{"compound": "LaPd₂Ga₂", "space_group": "I4/mmm, tetragonal", "method": "revPBE", "average DOS within approximately ±0.2 eV of the Fermi level [states/eV per atom]": 0.801}
{"compound": "rutile IrO₂", "method": "DFT-PBE", "average DOS within approximately ±0.2 eV of the Fermi level [states/eV per atom]": 0.492}
{"compound": "CoTi₃", "space_group": "P4/mmm, tetragonal", "method": "rSCAN", "average DOS within approximately ±0.2 eV of the Fermi level [states/eV per atom]": 0.961, "mean magnitude of the group velocity on the Fermi surface [10⁵ m/s]": 2.813, "spin polarization ratio near the Fermi energy [%]": 3.94, "highest spin moment of any atom [Bohr magnetons]": 1.095}
{"compound": "purple gold (AuAl₂)", "system": "+1.6% biaxial strain in the (110) plane, other dimensions held", "method": "PBE+SOC", "average DOS within approximately ±0.2 eV of the Fermi level [states/eV per atom]": 0.293, "mean magnitude of the group velocity on the Fermi surface [10⁵ m/s]": 10.20}
{"compound": "HfZrV₂N₄", "space_group": "P4/mmm, tetragonal", "method": "DFT (LDA)", "average DOS within approximately ±0.2 eV of the Fermi level [states/eV per atom]": 0.748, "highest spin moment of any atom [Bohr magnetons]": 0.000}
{"compound": "A15 V3Au", "space_group": "Pm-3n", "method": "r²SCAN+rVV10", "average DOS within approximately ±0.2 eV of the Fermi level [states/eV per atom]": 1.599}
{"compound": "CaZn2Sb2", "space_group": "P-3m1", "system": "-1% biaxial strain in the (0001) plane", "method": "DFT (LDA)", "average DOS within approximately ±0.2 eV of the Fermi level [states/eV per atom]": 0.024, "E_strain [meV per atom]": 1.579, "mean in-plane stress σ∥ (positive = tensile) [GPa]": -1.122}
{"compound": "fluorite-type PtGa₂", "space_group": "Fm3̄m, cubic", "system": "-2% biaxial strain in the (110) plane", "method": "DFT (LDA)", "average DOS within approximately ±0.2 eV of the Fermi level [states/eV per atom]": 0.370, "mean magnitude of the group velocity on the Fermi surface [10⁵ m/s]": 10.62, "mean in-plane stress σ∥ (positive = tensile) [GPa]": -3.159}
{"compound": "shandite-type Ni₃Sn₂S₂", "space_group": "R3̄m, rhombohedral", "system": "at 7.5 GPa", "method": "DFT-PBE", "average DOS within approximately ±0.2 eV of the Fermi level [states/eV per atom]": 0.498}
{"compound": "body-centered cubic V", "system": "+1% biaxial strain in the (001) plane", "method": "DFT (r2SCAN)", "average DOS within approximately ±0.2 eV of the Fermi level [states/eV per atom]": 1.684, "mean magnitude of the group velocity on the Fermi surface [10⁵ m/s]": 4.069, "Drude ħω_p (rms average over x, y and z) [eV]": 8.102, "bare in-plane plasma frequency ωp,ab [eV]": 8.039, "intraband plasma frequency ωp (E ∥ c) [eV]": 8.227, "bulk resistivity × MFP, directional mean [10⁻¹⁶ Ω m²]": 3.580, "expt.": "unstrained V (Im-3m): plasma energy = 4.9 eV (295 K, Drude fit), plasma energy = 5.16 eV (Drude fit by eye to infrared optical constants), plasma energy = 4.92 eV (from infrared Drude fit, optical)"}
{"compound": "CoAgAl₂", "space_group": "Fm3̄m, cubic", "method": "DFT (r2SCAN)", "average DOS within approximately ±0.2 eV of the Fermi level [states/eV per atom]": 0.555, "mean magnitude of the group velocity on the Fermi surface [10⁵ m/s]": 5.383, "Hill shear modulus [GPa]": 48.53, "Young's modulus (Voigt–Reuss–Hill average) [GPa]": 131.3, "single-crystal elastic constant C11 [GPa]": 177.0, "single-crystal elastic constant C12 [GPa]": 135.5}
{"compound": "LaIn₃", "space_group": "Pm3̄m, cubic", "system": "+4.5% uniaxial strain along [110]", "method": "revPBE", "average DOS within approximately ±0.2 eV of the Fermi level [states/eV per atom]": 0.519}
{"compound": "Ta2VN3", "space_group": "P-62m", "method": "DFT (r2SCAN)", "average DOS within approximately ±0.2 eV of the Fermi level [states/eV per atom]": 0.177, "Hill shear modulus [GPa]": 190.8, "Young's modulus (Voigt–Reuss–Hill average) [GPa]": 478.8, "single-crystal elastic constant C11 [GPa]": 556.0, "single-crystal elastic constant C12 [GPa]": 228.9, "single-crystal elastic constant C13 [GPa]": 164.6}
{"compound": "epsilon-ZrH2", "space_group": "I4/mmm", "method": "DFT-PBE", "average DOS within approximately ±0.2 eV of the Fermi level [states/eV per atom]": 0.198, "mean magnitude of the group velocity on the Fermi surface [10⁵ m/s]": 4.428, "Drude ħω_p (rms average over x, y and z) [eV]": 3.755, "bare in-plane plasma frequency ωp,ab [eV]": 3.695, "intraband plasma frequency ωp (E ∥ c) [eV]": 3.872, "bulk resistivity × MFP, directional mean [10⁻¹⁶ Ω m²]": 19.12}
{"compound": "Sm-type Li", "method": "DFT (r2SCAN)", "average DOS within approximately ±0.2 eV of the Fermi level [states/eV per atom]": 0.458, "mean magnitude of the group velocity on the Fermi surface [10⁵ m/s]": 8.518, "Drude ħω_p (rms average over x, y and z) [eV]": 6.788, "bare in-plane plasma frequency ωp,ab [eV]": 6.765, "intraband plasma frequency ωp (E ∥ c) [eV]": 6.833, "bulk resistivity × MFP, directional mean [10⁻¹⁶ Ω m²]": 9.729, "expt.": "Li (Im-3m): plasma energy = 6.4 eV (Drude fit to optical data), plasma energy = 6.4 eV (by fitting optical data)"}
{"compound": "D022 HfAl3", "space_group": "I4/mmm", "method": "DFT-PBEsol", "average DOS within approximately ±0.2 eV of the Fermi level [states/eV per atom]": 0.318, "mean magnitude of the group velocity on the Fermi surface [10⁵ m/s]": 6.434, "Drude ħω_p (rms average over x, y and z) [eV]": 4.817, "bare in-plane plasma frequency ωp,ab [eV]": 4.920, "intraband plasma frequency ωp (E ∥ c) [eV]": 4.604, "bulk resistivity × MFP, directional mean [10⁻¹⁶ Ω m²]": 15.20}
{"compound": "AgCuI2", "space_group": "I4/mcm", "method": "DFT (LDA)", "average DOS within approximately ±0.2 eV of the Fermi level [states/eV per atom]": 0.551}
{"compound": "hexagonal VB₂", "method": "DFT-PBE", "average DOS within approximately ±0.2 eV of the Fermi level [states/eV per atom]": 0.394, "mean magnitude of the group velocity on the Fermi surface [10⁵ m/s]": 5.025, "Drude ħω_p (rms average over x, y and z) [eV]": 6.131, "bare in-plane plasma frequency ωp,ab [eV]": 5.836, "intraband plasma frequency ωp (E ∥ c) [eV]": 6.683, "bulk resistivity × MFP, directional mean [10⁻¹⁶ Ω m²]": 7.121}
{"compound": "C49 ZrSi₂", "method": "DFT-PBEsol", "average DOS within approximately ±0.2 eV of the Fermi level [states/eV per atom]": 0.231, "Hill shear modulus [GPa]": 103.0, "Young's modulus (Voigt–Reuss–Hill average) [GPa]": 246.4, "Hill-averaged Poisson ratio": 0.197, "aggregate compressional wave velocity VP [km s⁻¹]": 7.389, "isotropic aggregate VS [km s⁻¹]": 4.541, "expt.": "Young's modulus = 234.8 GPa (ceramic, 293 K, hot pressed, grain size 20-30 um), Poisson's ratio = 0.22"}
{"compound": "Ta₃TiC₄", "space_group": "Cmmm, orthorhombic", "method": "DFT-PBE", "average DOS within approximately ±0.2 eV of the Fermi level [states/eV per atom]": 0.309}
{"compound": "B2 RhAl", "system": "at 3 GPa", "method": "DFT (r2SCAN)", "average DOS within approximately ±0.2 eV of the Fermi level [states/eV per atom]": 0.240, "mean magnitude of the group velocity on the Fermi surface [10⁵ m/s]": 5.583}
{"compound": "ZrWAlC", "space_group": "P63mc", "method": "DFT (r2SCAN)", "average DOS within approximately ±0.2 eV of the Fermi level [states/eV per atom]": 0.462}
{"compound": "BaZn", "space_group": "Pm3̄m, cubic", "method": "DFT (LDA)", "average DOS within approximately ±0.2 eV of the Fermi level [states/eV per atom]": 0.732, "mean magnitude of the group velocity on the Fermi surface [10⁵ m/s]": 6.529}
{"compound": "TiCoAg2", "space_group": "P4mm", "system": "on the lattice of TiCoCu2", "method": "DFT-PBEsol", "average DOS within approximately ±0.2 eV of the Fermi level [states/eV per atom]": 0.484, "mean magnitude of the group velocity on the Fermi surface [10⁵ m/s]": 3.537, "Drude ħω_p (rms average over x, y and z) [eV]": 3.952, "bare in-plane plasma frequency ωp,ab [eV]": 4.532, "intraband plasma frequency ωp (E ∥ c) [eV]": 2.406, "bulk resistivity × MFP, directional mean [10⁻¹⁶ Ω m²]": 14.05}